First-principles data

SbB2N3 in Cmc21; PBE (remark: doubtful: it includes the strain energy of another functional's geometry); heat of formation -0.51 eV atom⁻¹
CaCu5-type YCu5; MACE-MPA-0 (machine-learned potential); heat of formation -0.19 eV atom⁻¹
SbFeS3 in R3c; PBEsol; heat of formation -0.27 eV atom⁻¹
AlGa3O6 in Cm; revPBE (remark: doubtful: it includes the strain energy of another functional's geometry); heat of formation -1.96 eV atom⁻¹
Pt4GeSi in C2/m; optB86b-vdW; heat of formation -0.51 eV atom⁻¹
CoCdSi2As2 in R3m; AM05 (remark: doubtful: it includes the strain energy of another functional's geometry); heat of formation 0.08 eV atom⁻¹
Zr3Nb3C4 in P3m1; r2SCAN; heat of formation -0.65 eV atom⁻¹
Cd4Te3Se in R3m; PET-OMat-S (machine-learned potential); heat of formation -0.32 eV atom⁻¹
VMoC in P3m1; PBE; heat of formation -0.37 eV atom⁻¹
GdCuO2 in Ibam; PBE+U; heat of formation -2.35 eV atom⁻¹
Ag4CuNiSn2 in P-4m2; TPSS (remark: doubtful: it includes the strain energy of another functional's geometry); heat of formation -0.03 eV atom⁻¹
GeBiGaTe4 in R3m; LDA (remark: doubtful: it includes the strain energy of another functional's geometry); heat of formation -0.15 eV atom⁻¹
AlIn2GaAs2P2 in Pmm2; PBEsol+D3(BJ) (remark: doubtful: it includes the strain energy of another functional's geometry); heat of formation -0.24 eV atom⁻¹
AlBNAs in P3m1; r2SCAN+rVV10; heat of formation -0.35 eV atom⁻¹
ilmenite-type lithium tantalate; PBEsol; heat of formation -2.72 eV atom⁻¹; vs expt.: LiTaO3 (rhombohedral, R3c): formation enthalpy = -1416 kJ/mol (powder, 298 K, oxide melt solution calorimetry with thermochemical cycle)
AuAgBr2 in R3m; MACE-MPA-0 (machine-learned potential); heat of formation -0.25 eV atom⁻¹